Computed values

We ran r2SCAN+rVV10 on CsTbSiS<sub>4</sub> (P2<sub>1</sub>2<sub>1</sub>2<sub>1</sub>) and found that its highest mode slope is 8.2 cm-1/GPa, its highest mode Gruneisen parameter is 0.40, its least Gruneisen parameter of modes from 50 cm-1 is 0.19 and its bulk modulus is 28 GPa. When CsCl-type RuSi (Pm-3m) is calculated with r²SCAN, the highest mode slope is 3.1 cm-1/GPa, the highest mode Gruneisen parameter is 3.74, the least Gruneisen parameter of modes from 50 cm-1 is 3.74 and the bulk modulus is 280 GPa. When HfMo<sub>2</sub> (Fd-3m) is calculated with r²SCAN, the highest mode slope is 3.4 cm-1/GPa, the highest mode Gruneisen parameter is 2.09, the least Gruneisen parameter of modes from 50 cm-1 is 0.27 and the bulk modulus is 205 GPa. When langasite Ba<sub>3</sub>Fe<sub>3</sub>TaSi<sub>2</sub>O<sub>14</sub> is calculated with r2SCAN+U, the highest mode slope is 4.8 cm-1/GPa, the highest mode Gruneisen parameter is 0.45, the least Gruneisen parameter of modes from 50 cm-1 is -4.5 and the bulk modulus is 92 GPa. We ran r²SCAN on scheelite-type LuVO<sub>4</sub> (I4<sub>1</sub>/a) and found that its highest mode slope is 3.3 cm-1/GPa, its highest mode Gruneisen parameter is 0.65, its least Gruneisen parameter of modes from 50 cm-1 is -0.43 and its bulk modulus is 165 GPa. As measured, LuVO4 (I41/amd) has a bulk modulus of 147 GPa (powder, high-pressure X-ray diffraction in methanol-ethanol). When BiSbSe<sub>3</sub> (Pnma) is calculated with r2SCAN+rVV10, the highest mode slope is -3.8 cm-1/GPa, the highest mode Gruneisen parameter is -0.51, the least Gruneisen parameter of modes from 50 cm-1 is -0.8 and the bulk modulus is 27 GPa. We ran r2SCAN+U on BiMnO4 (I41/amd) (remark: In frozen waves, with the same functional and other k-points, the mode nearest to the one at 39i cm⁻¹ lies at 25i, so that frequency is doubtful) and found that its highest mode slope is 4.0 cm-1/GPa, its highest mode Gruneisen parameter is 0.55 and its bulk modulus is 110 GPa. When La<sub>2</sub>InO<sub>2</sub> (I4/mmm) is calculated with r²SCAN, the highest mode slope is 6.8 cm-1/GPa, the highest mode Gruneisen parameter is 0.90, the least Gruneisen parameter of modes from 50 cm-1 is 0.68 and the bulk modulus is 55 GPa.